Simulation summary

| crystal | symmetry | case | functional | remark | result | experiment |
|---|---|---|---|---|---|---|
| rock salt zinc(II) oxide | - | - | PBEsol | - | calculated E_g (direct) 2.320 eV | ZnO (wurtzite, P63mc): band gap = 3.37 eV |
| Pb₇SSe₅Te | #160 | +3% strain along the [0001] axis, no transverse cell relaxation | HSE06 | - | calculated E_g (direct) 0.938 eV | - |
| pyrite-type titania | - | - | WC | - | calculated E_g (direct) 1.747 eV | TiO2 (anatase, I41/amd): smallest direct gap = 3.5 eV |
| C16H16N2Te4 | P-1 | - | HSE06+D3(BJ) | - | calculated E_g (direct) 1.307 eV | - |
| InB₂N₃ | #176 | - | GW (G0W0 from r2SCAN) | - | calculated E_g (direct) 3.352 eV | - |
| ordered AlP₀.₅As₀.₅ | #160 | ε_biax = -0.8% in the (101̄0) plane | DSH | - | calculated E_g (direct) 3.081 eV | - |
| Rb2K2ZnP2 | R-3m | +3.6% uniaxial strain along [1-100], other dimensions held | HSE06 | - | calculated E_g (direct) 1.523 eV; strain energy 3.791 meV per atom; applied uniaxial stress (σ > 0 for tension) 0.894 GPa | - |
| Rb₂TeSeS₄ | #1 | +2.4% uniaxial strain parallel to [001] | HSE03+SOC | - | calculated E_g (direct) 1.822 eV | - |
| C₁₈H₄Cl₄Sb₄S₄ | #2 | - | LDA | doubtful: the cells may differ in a second way, such as a distortion that only some of them made, so their differences needn't come from the stated change | calculated E_g (direct) 0.871 eV | - |
| pyrite-type platinum(IV) oxide | - | ε_biax = -1.2% in the (111) plane | SCAN | doubtful: the gap is so narrow that the bands may be crossed or inverted | calculated E_g (direct) 0.498 eV | - |
| Zn₃V₂O₈ (zinc orthovanadate) | #166 | ε_biax = +1% in the (0001) plane | PBEsol | - | calculated E_g (direct) 2.778 eV | unstrained Zn3V2O8 (Cmce): band gap = 2.96 eV (powder, UV-vis absorption edge with integrating sphere) |
| Pb₂Mg₂SSe₃ | #99 | ε_biax = -1.5% in the (110) plane | M06-SX | - | calculated E_g (direct) 1.654 eV | - |
| Ag₆GeSO₈ | #141 | sheared by +3% between the [100] and [001] axes | HSE06 | - | calculated E_g (direct) 0.792 eV | - |
| SiS₂ (silicon disulfide) | #137 | - | HSE06+D3(BJ) | - | calculated E_g (direct) 2.925 eV | - |
| Ge₂Sb₂Se₅ | #8 | +1.5% strain along the [100] axis, no transverse cell relaxation | HSEsol | doubtful: the cells may differ in a second way, such as a distortion that only some of them made, so their differences needn't come from the stated change | calculated E_g (direct) 0.329 eV | - |
| C₃BrN | #11 | at 2 GPa | PBEsol+D3 | - | calculated E_g (direct) 2.499 eV | - |